First-principles data

## monoclinic MgPdTe4 (P21/c, No. 14)
GGA-PBE results
atomic volume: 28.5 Å3/atom

## ZnSiPBi (R3m)
AM05 results
atomic volume: 24.5 Å3/atom

## vacancy-ordered double perovskite Cs2PtI6
r²SCAN results
atomic volume: 43.0 Å3/atom
experiment: volume = 38.59 Å³/atom (diffraction)

## cubic AlGa3P4 (P-43m, No. 215), (001) biaxial strain, ε = +2.4%
GGA-PBEsol results
atomic volume: 20.7 Å3/atom